ordered Zr0.5Hf0.5O2 (P-4m2), +2% biaxial strain in the (001) plane; rev-vdW-DF2 (remark: without LO-TO splitting); highest-frequency Γ mode without LO–TO splitting: 634 cm^-1
cubic LaAlO3 (Pm-3m), +2.4% biaxial strain in the (001) plane, other dimensions held; DFT-PBEsol (remark: without LO-TO splitting); highest-frequency Γ mode without LO–TO splitting: 669 cm^-1
Al4PSb2As (Pmm2), at 2 GPa; PET-MAD-S 1.6 (machine-learned potential) (remark: without LO-TO splitting); highest-frequency Γ mode without LO–TO splitting: 399 cm^-1
Ga2PAs (P-4m2), +0.5% biaxial strain in the (100) plane; DFT-PBEsol (remark: without LO-TO splitting); highest-frequency Γ mode without LO–TO splitting: 355 cm^-1
TaZr4Ti3Si8 (Pm); MACE-MPA-0 (machine-learned potential) (remark: without LO-TO splitting); highest-frequency Γ mode without LO–TO splitting: 390 cm^-1
B2 CsCl, at 1 GPa; DFT-PBEsol (remark: without LO-TO splitting); highest-frequency Γ mode without LO–TO splitting: 108 cm^-1 [experiment: CsCl (Pm-3m): highest zone-centre phonon 101 cm⁻¹ (film, far-infrared transmission)]
AlN (F-43m); PET-OMat-S (machine-learned potential) (remark: without LO-TO splitting); highest-frequency Γ mode without LO–TO splitting: 635 cm^-1 [experiment: AlN (F-43m): highest zone-centre phonon 646 cm⁻¹ (film, infrared spectroscopic ellipsometry)]
BiSb (R3m); PBE+D3(BJ) (remark: without LO-TO splitting); highest-frequency Γ mode without LO–TO splitting: 125 cm^-1
W2SeTe3, sheet, +3% uniaxial strain in its plane, at right angles to a shortest lattice vector; Stillinger-Weber (force field) (remark: without LO-TO splitting); highest-frequency Γ mode without LO–TO splitting: 321 cm^-1
ordered Ge0.25Si0.75O2 (Immm), +1.5% biaxial strain in the (010) plane; PET-OMat-S (machine-learned potential) (remark: without LO-TO splitting); highest-frequency Γ mode without LO–TO splitting: 847 cm^-1
1T-HfS2 (P-3m1), +0.5% biaxial strain in the (0001) plane; DFT (LDA) (remark: without LO-TO splitting); highest-frequency Γ mode without LO–TO splitting: 332 cm^-1 [experiment: unstrained HfS2 (1T, P-3m1): highest zone-centre phonon 340.2 cm⁻¹ (300 K, Raman scattering)]
WTaCo6 intermetallic (P-6m2); EAM (force field) (remark: without LO-TO splitting); highest-frequency Γ mode without LO–TO splitting: 299 cm^-1